Ga2AlAsSb2 [#6], Sn_Ga defect (site 3 of 4), 1-in-8 replacement / hybrid DFT (HSE06) / calculated largest gap near E_F 0.429 eV / calculated energy gap between occupied and unoccupied states 0.000 eV
BaTiAs2O8 [#147], N_O defect (4-fold site), 1-in-24 replacement / LC-ωPBE (remark: doubtful) / calculated largest gap near E_F 7.950 eV / calculated energy gap between occupied and unoccupied states 7.950 eV
SbP5 [#8] / r2SCAN0 (remark: doubtful) / calculated largest gap near E_F 0.548 eV / calculated energy gap between occupied and unoccupied states 0.548 eV
Pb2CdS3 [#164], V_Cd^0 defect, 24-atom simulation cell / MVS / calculated largest gap near E_F 0.743 eV / calculated energy gap between occupied and unoccupied states 0.000 eV
B3Si [Imma], neutral B interstitial, 32-atom cell / rSCAN / calculated largest gap near E_F 0.871 eV / calculated energy gap between occupied and unoccupied states 0.000 eV; vs measured: undoped B3Si (Imma): band gap = 2.0 eV (diffuse reflectance)
LiLa2FeO6 [R-3], Au substituting for Fe, 1 in 4 / hybrid DFT (HSE06) (remark: not the ground state) / calculated largest gap near E_F 2.662 eV / calculated energy gap between occupied and unoccupied states 2.662 eV / total spin magnetic moment of the cell 9 μB / maximum atom-resolved spin moment 2.723 μB
CoCNO2H5Cl2 [#15] / r2SCANh / calculated largest gap near E_F 3.523 eV / calculated energy gap between occupied and unoccupied states 3.523 eV / maximum atom-resolved spin moment 2.700 μB
Si6CGe5 [#5], B_Si defect (site 2 of 3), 1-in-24 replacement / hybrid DFT (HSE06) / calculated largest gap near E_F 0.492 eV / calculated energy gap between occupied and unoccupied states 0.000 eV
CaC2N2S2 [#15] / hybrid DFT (HSE06) / calculated largest gap near E_F 4.630 eV / calculated energy gap between occupied and unoccupied states 4.630 eV
ordered Hf0.6Ti0.4S0.8Se1.2, Ga_Ti defect (next to 1 S and 5 Se) in a sheet, 1-in-4 replacement / hybrid DFT (HSE06) / calculated largest gap near E_F 0.996 eV / calculated energy gap between occupied and unoccupied states 0.000 eV
Li2UMo2O10 [#2] / hybrid DFT (HSE06) / calculated largest gap near E_F 4.631 eV / calculated energy gap between occupied and unoccupied states 4.631 eV
Ni2GeO4 [#227], Sc_Ni defect, 1-in-8 replacement / PBE0 (remark: doubtful: the moment doesn't fit the electron count, so bands are partly filled on this k-mesh) / calculated largest gap near E_F 3.574 eV / calculated energy gap between occupied and unoccupied states 0.000 eV / total spin magnetic moment of the cell 13.5 μB / maximum atom-resolved spin moment 1.742 μB